Within HSE06, rhombohedral lanthanum gallate (+1.5% uniaxial strain along [0001]) is found to have a calculated band gap of 5.02 eV. Experimentally, unstrained LaGaO3 (orthorhombic perovskite, Pnma) has a band gap of 4.4 eV. NbV2RuO8 (Cm, No. 8) (+2.25% uniaxial strain along [001]) was studied in PBEsol, where its calculated band gap equals 0.00 eV. Fe2Ni2N (P4/mmm) (-2.4% biaxial strain in the (001) plane) was studied in PBE, where its calculated band gap equals 0.00 eV. Cd5Sn (R32) (-1% biaxial strain in the (0001) plane) was studied in PBE, where its calculated band gap equals 0.00 eV. Within SCAN, beta-TaNO (P21/c) is found to have a calculated band gap of 2.26 eV. In the lab, it shows a band gap of 2.29 eV. Within GW (G₀W₀@PBE), ZrSiO4 (Cmmm) (on the lattice of TiSiO4) is found to have a calculated band gap of 3.06 eV. Experiment gives unstrained ZrSiO4 (body-centred tetragonal, I41/amd) a band gap of 6.5 eV (approximate experimental value). silica (SiO2) (I41/amd, No. 141) was studied in HSE06@PBE, where its calculated band gap equals 8.17 eV. When SiO2 (phase not stated) is measured, the band gap is 9.0 eV (indirect). ζ′-GaAg2 (-0.5% biaxial strain in the (0001) plane) was studied in WC, where its calculated band gap equals 0.00 eV. Within r²SCAN+rVV10, MnP-type PtGe (Pnma) (+2% uniaxial strain along [010]) is found to have a calculated band gap of 0.00 eV. In the lab, unstrained PtGe (B31, Pnma) shows a band gap of 0 eV (a metal, no gap). TaInCl8 (P2, No. 3) was studied in PBE+D3(BJ), where its calculated band gap equals 2.62 eV. wurtzite ZnO (P63mc) (+5.4% shear strain between [0001] and [11-20]) was studied in GW (G₀W₀@PBE), where its calculated band gap equals 1.58 eV. In experiments on unstrained ZnO (wurtzite, P63mc), the band gap is 3.35 eV (300 K, direct). HfWN2 (P-6m2) (at 2 GPa) was studied in PBEsol, where its calculated band gap equals 0.00 eV. A sheet of indium monotelluride (InTe) (-1% biaxial strain in its plane) was studied in PBE0@PBE, where its calculated band gap equals 2.80 eV. 2H-WSe2 (P63/mmc) was studied in r²SCAN, where its calculated band gap equals 0.98 eV. In the lab, it shows a band gap of 1.2 eV (2H, bulk, indirect). YLaH6O6 (P-6, No. 174) was studied in HSE06, where its calculated band gap equals 5.60 eV. Within PBEsol, a sheet of germanium monosulfide (GeS) is found to have a calculated band gap of 1.20 eV. Within HSE06@PBE, Na2H2OTe (Pm) is found to have a calculated band gap of 2.33 eV. Within RPBE, ordered Cd0.25Zn0.75S (P3m1, No. 156) (+1.6% uniaxial strain along [0001]) is found to have a calculated band gap of 1.58 eV. When Cd0.25Zn0.75S (alloy, P63mc) is measured, the band gap is 3.2 eV (film, optical absorption). Within HSE06@PBE, ferroelectric lithium tantalate (+2.4% biaxial strain in the (11-20) plane, other dimensions held) is found to have a calculated band gap of 5.54 eV. In the lab, unstrained LiTaO3 (R3c) shows a band gap of 4.7 eV. MoTaSe2Te2 (P-6m2, No. 187) (+2.4% uniaxial strain along [1-100]) was studied in r²SCAN, where its calculated band gap equals 0.00 eV. Mo2Ta2O11 (R-3m, No. 166) (+2.25% uniaxial strain along [11-20]) was studied in HSE06@PBE, where its calculated band gap equals 4.33 eV. ordered Hf0.2Ti0.8Se2 (P-3m1, No. 164) (+1.5% uniaxial strain along [1-100]) was studied in LDA, where its calculated band gap equals 0.00 eV. TiZrHfSiO8 (P2, No. 3) was studied in GLLB-SC, where its calculated band gap equals 4.88 eV. Within HSE06@PBE, WHfO5 (I4mm, No. 107) is found to have a calculated band gap of 3.26 eV.